Calculated properties

FeNi (space group No. 69) / optB86b-vdW / net magnetic moment μ 1.55 μ_B/atom [experiment: FeNi (alloy, Fm-3m): saturation moment per atom 1.64 μB (magnetic induction)]